First-principles data

compound & symmetry & system & theory & remark & net spin moment [μ_B/atom] & experiment \\
\hline
Ba4NiAgO8 & Cmmm & uniaxial strain ∥ [100]: +2% & HSE06 hybrid DFT & - & 0.02 & - \\
SrCoGaO6 & P-31c & - & r2SCAN meta-GGA & doubtful: two programs disagree under PBEsol & 0.44 & - \\
Mn2Al3Ga3 & P2/m & - & HISS & - & 0.83 & - \\
ReFeGe & P63/mmc & on the lattice of MnFeGe & WC & - & 0.66 & - \\
Ag2MnSiSe4 & I-4 & on the lattice of Na2MnSiSe4 & r²SCANh & - & 0.00 & - \\
Fe5CoNi6 & Cmmm & - & DFT (PBEsol) & - & 1.54 & - \\
IrCo2PdGa4 & C2/m & C2/m order & DFT (PBEsol) & - & 0.13 & - \\
Ti3Au2In & P4/mmm & external pressure of 16 GPa & r2SCAN meta-GGA & doubtful & 0.44 & - \\
AgFe2SbTe4 & Ama2 & - & r²SCAN+rVV10 & not the ground state & 0.98 & - \\
Ba2CoNiN2 & Pmmm & - & HSE06 hybrid DFT & - & 0.17 & - \\
L10 PtMn & - & uniaxial strain ∥ [100]: +2.25% & r2SCAN meta-GGA & - & 0.00 & - \\
NbTi2O6 & P-31m & - & DFT (PBEsol) & - & 0.04 & - \\
Pt7Ni4 & P-1 & +1% biaxial strain in the (010) plane & DFT (PBEsol) & - & 0.44 & - \\
BaMn2F6 & P-31m & in the PbMn2F6 lattice & HLE17 & - & 1.11 & - \\
FeBi3O7 & C222_1 & - & rMS-RPBEl & not the ground state & 0.27 & - \\
Sc2Ni9Ga & P4/mmm & - & HSE06 hybrid DFT & doubtful: the cells may be in different spin or electronic states, so their differences needn't come from the stated change & 0.25 & - \\
CrCo4Ga3 & P4/mmm & external pressure of 8 GPa & DFT-LDA & - & 0.40 & CoCr0.25Ga0.75 (alloy) at ambient pressure: saturation moment per atom = 0.35 μB (0 K, quenched, bulk magnetic measurements) \\
W2FeB2 & P4/mbm & uniaxial strain ∥ [001]: +1.5% & WC & - & 0.33 & - \\
ζ-dimanganese nitride & Pbcn & - & DFT (PBEsol) & - & 1.16 & - \\
Ba2UNiO6 & Fm-3m & - & LMBJ & - & 0.20 & - \\
VWO4 & Pmn21 & - & TM & - & 0.25 & - \\
FeCuBi2O6 & R3 & - & HLE17 & not the ground state & 0.30 & - \\
manganese metagermanate ilmenite & - & - & PBEsol+U & - & 0.00 & - \\
Co4CuAl3 & P4mm & - & AM05 & - & 0.58 & - \\
FeCoRuGe & P3m1 & P3m1 atomic arrangement with 67% mixed pairs & N12 & - & 1.12 & FeCoRuGe (F-43m): saturation moment per atom = 1.25 μB (5 K, isothermal magnetisation) \\
MnRhCoGe & F-43m & - & HSE06 hybrid DFT & - & 1.29 & saturation moment per atom = 1.225 μB (LiMgPdSn-type (Y-type) cubic Heusler, 5 K, vibrating sample magnetometry up to 50 kOe) \\
Co3Pt5 & Cmmm & FM & SOGGA11 & - & 0.92 & - \\
Ni5Si & C2/m & in the Cu5Si lattice & r2SCAN meta-GGA & - & 0.34 & - \\
Co4AgRu5 & P4/mmm & in the Co4AgAl5 lattice & rev-vdW-DF2 & - & 0.50 & - \\
Fe2NiPb & P4/mmm & - & MS1 & - & 1.35 & - \\
MnFe8Pd3 & Pmmm & - & DFT-LDA & - & 2.13 & - \\
L10 FeNi & P4/mmm & - & r²SCAN-L & - & 1.66 & Fe0.5Ni0.5 (alloy, Fm-3m): saturation moment per atom = 1.56 μB (single crystal, 300 K, disordered, volume magnetization) \\